Calculations on ordered MoS0.5Se1.5 (P3m1, No. 156) with HSE06@PBE yield a calculated band gap E_g of 1.11 eV.

With PBE0@PBE, we obtain for WMo2S4Se2 (P3m1) a calculated band gap E_g of 1.85 eV.

With DFT-PBE, we obtain for YScAlN3 (I4mm) a calculated band gap E_g of 0.43 eV.

Calculations on ordered Hf0.5Zr0.5NbO4 (P-4m2, No. 115) (-3% biaxial strain in the (001) plane) with DFT (LDA) yield a calculated band gap E_g of 0.00 eV.

Calculations on TiMo (Cmmm, No. 65) (+1% biaxial strain in the (001) plane, other dimensions held) with DFT-PBEsol yield a calculated band gap E_g of 0.00 eV.

Calculations on YScSi2O7 (C2, No. 5) (+2% uniaxial strain along [100], other dimensions held) with PBE+D3(BJ)-ATM yield a calculated band gap E_g of 4.61 eV.

With DFT-PBEsol, we obtain for rock salt thorium(IV) carbide (Fm-3m, No. 225) a calculated band gap E_g of 0.00 eV. In experiments on it, the band gap is 0 eV (a metal, no gap).

Calculations on β-GaSe (P63/mmc) (+1.6% biaxial strain in the (0001) plane) with HSEsol yield a calculated band gap E_g of 1.24 eV. Measurements on unstrained GaSe (P63/mmc) find a band gap of 2.0 eV.